Formula & Space group & Case & Method & Remark & Result & experimental value \\
\hline
NiAs-type AuSn & - & - & GGA-PBEsol & - & density of states N(E) averaged over approximately E$_F$ ± 0.2 eV 0.317 states/eV per atom; Fermi velocity averaged over the Fermi surface 11.41 10⁵ m/s; direction-averaged Drude plasma frequency 7.387 eV; free-carrier plasma energy in the ab plane 7.614 eV; Drude plasma energy ħω_p along the c axis 6.910 eV; mean ρ$_0$ × λ over crystal directions 10.84 10⁻¹⁶ Ω m² & - \\
In6PAs5 & P3m1 & -1.2% biaxial strain in the (0001) plane & GGA-PBEsol & - & lowest Γ-point phonon frequency excluding acoustic modes (imaginary reported as negative) 27.31 cm^-1 & - \\
Mo3HfS8 & P-6m2 & - & GFN1-xTB (tight binding) & doubtful: it relaxed to a cell whose proportions differ from the given one's by over 8% & polycrystalline shear modulus in the Voigt-Reuss-Hill approximation 20.52 GPa; Young's modulus (Voigt–Reuss–Hill average) 54.41 GPa; c$_{11}$ 132.1 GPa; c$_{12}$ 51.79 GPa; c$_{13}$ 13.40 GPa & - \\
GeSi4C5 & R3m & - & LDA & - & average volume per atom 10.3 Å3/atom & - \\
zinc-blende GaAs & F-43m & +3% biaxial strain in the (001) plane & optB88-vdW & without LO-TO splitting & maximum zone-center phonon frequency (no LO-TO splitting) 242 cm^-1 & unstrained GaAs (F-43m): highest zone-centre phonon = 269.1 cm⁻¹ (polycrystal, 295 K, micro-Raman) \\
A-type Y$_2$O$_3$ & P$\bar{3}$m1, trigonal & -0.5% (0001) biaxial strain & GGA-PBE & - & effective mass of electrons 0.79 m_0 & - \\
tetragonal WS$_3$ & P4/nmm, tetragonal & - & PET-OMat-S (machine-learned potential) & - & total energy with respect to the P6/mmm structure -32.96 meV per atom & - \\
macedonite (PbTiO$_3$) & - & - & GGA-PBEsol & - & bulk modulus K 81 GPa & bulk modulus = 81.56 GPa \\
wurtzite CdS & - & ε_[11$\bar{2}$0] = +1%, uniaxial & GGA-PBEsol & - & cell parameter a 4.114 angstrom; c-axis lattice parameter 6.686 angstrom; density 4.861 g/cc; nearest-neighbor distance averaged over all atoms 2.519 angstrom; min. Cd–1NN distance 2.519 angstrom; maximum distance from Cd to its first-shell neighbors 2.525 angstrom & unstrained CdS (greenockite, hexagonal, P63mc): density = 4.82 g/cm³; unstrained CdS (wurtzite, P63mc): a = 4.135, c = 6.749 Å (298 K) \\
Mn3Ni9Ga4 & P4/mmm & +0.8% biaxial strain in the (001) plane & PET-OMat-S (machine-learned potential) & - & strain energy per atom 0.465 meV per atom; average in-plane stress (tensile positive) 0.717 GPa & - \\
orthorhombic Na$_2$CdSe$_2$ & Ibam, orthorhombic & - & GGA-PBEsol & - & bulk modulus K 25 GPa & - \\
Li2TaNbO6 & R-3 & at 6 GPa & GGA-PBEsol & - & direction-averaged hole mass m$_h$ (harmonic mean) 1.596 m_0 & - \\
ordered HgCl$_{0.5}$Br$_{1.5}$ & - & free-standing 2D crystal & r²SCAN & - & EA 4.34 eV & - \\
monoclinic RhPt$_2$Pd$_2$Au$_3$ & P2/m, monoclinic & -3% equibiaxial strain in (001), other strain components zero & LDA & doubtful & total magnetic moment per atom 0.00 Bohr magnetons per atom & - \\
B-Nb$_2$O$_5$ & - & ε_[010] = +2%, uniaxial & CHGNet 0.3.0 (machine-learned potential) & - & average volume per atom 13.0 Å3/atom & unstrained Nb2O5 (C2/c): volume = 11.91 Å³/atom (diffraction) \\
Ge3C2 & Imm2 & at 16 GPa & r2SCAN+rVV10 & - & density of states N(E) averaged over approximately E$_F$ ± 0.2 eV 0.117 states/eV per atom & - \\
monoclinic ordered InGa$_{0.5}$Al$_{0.5}$S$_3$ & Cm, monoclinic & - & GGA-PBE & - & density 3.971 g/cc; nearest-neighbor distance averaged over all atoms 2.413 angstrom; cell parameter a 15.87 angstrom; b 3.789 angstrom; c-axis lattice parameter 7.392 angstrom; interaxial angle β in the conventional cell 102.6 deg & - \\
Ti3NbO8 & P2/m & - & MACE-MPA-0 (machine-learned potential) & - & average volume per atom 11.1 Å3/atom & - \\
WTe$_2$ & - & free-standing 2D crystal, strained +1% along both in-plane axes & PET-OMAD-S (machine-learned potential) & without LO-TO splitting & maximum zone-center phonon frequency (no LO-TO splitting) 241 cm^-1 & - \\
trigonal CsTlTiF$_6$ & P3m1, trigonal & ε_[11$\bar{2}$0] = -1%, uniaxial & GGA-PBEsol & - & strain energy per atom 0.184 meV per atom; axial stress under uniaxial loading (tensile positive) -0.238 GPa & - \\
trigonal Ga$_2$AlNAs$_2$ & P3m1, trigonal & - & MACE-MPA-0 (machine-learned potential) & - & average volume per atom 18.8 Å3/atom & - \\
trigonal ordered ZnS$_{0.5}$Se$_{0.5}$ & P3m1, trigonal & -3.6% (0001) biaxial strain & HSE06@PBE & - & calculated band gap E$_g$ 2.34 eV & - \\
rhombohedral ScCl$_3$ & R$\bar{3}$, rhombohedral & +1.5% (0001) biaxial strain & PBE+D3(BJ) & - & average volume per atom 26.4 Å3/atom & unstrained ScCl3 (R-3): volume = 26.11 Å³/atom (293 K, diffraction) \\
K2SeOF4 & Cmcm & - & GGA-PBEsol & - & effective mass of electrons 2.35 m_0 & - \\